First-principles data

ScZr3C4 (Pm-3m) by DFT-r2SCAN → calculated band gap 0.00 eV
Cs3Sc7S12 (P31m, trigonal) by r2SCAN+rVV10 → calculated band gap 1.69 eV
Ag2HgSiSeS3 (Cm, monoclinic) by DFT-HSE06 → calculated band gap 1.34 eV
Pt10Ag7GaB2 (Cm, monoclinic) by DFT-r2SCAN → calculated band gap 0.00 eV
Sr3As2S6 (R3c, rhombohedral) by optB86b-vdW → calculated band gap 2.10 eV
K2AgSb (Cmcm, orthorhombic) by DFT-HSE06 → calculated band gap 1.69 eV
CaLu2ZrSeS5 (Cm) by an optimally tuned hybrid with spin-orbit coupling → calculated band gap 2.69 eV
skutterudite Ge3Ir2S3 by DFT-HSE06 → calculated band gap 1.58 eV
BeGeAs2 (I-42d, tetragonal) by DFT-HSE06 → calculated band gap 1.30 eV
PbHf2O6 (Pbcn, orthorhombic) by DFT-HSE06 → calculated band gap 3.67 eV
Sc17Zr18Mo (P312, trigonal) by DFT-PBEsol → calculated band gap 0.00 eV
Zr4Ta4N11 (C2/m, monoclinic) by DFT-r2SCAN → calculated band gap 0.00 eV
LiCaAs (Pnma) by DFT-HSE06 → calculated band gap 1.79 eV
LiGaO2 (Pnma) by DFT-HSE06 → calculated band gap 5.59 eV [lab value: LiGaO2 (Pna21): band gap 5.6 eV (powder, optical band gap)]
Sr16Ti15PoO48 (P-1, triclinic) by DFT-HSE06 → calculated band gap 2.60 eV
BiIn3Te2 (I4/mmm, tetragonal) by DFT-HSE06 → calculated band gap 0.00 eV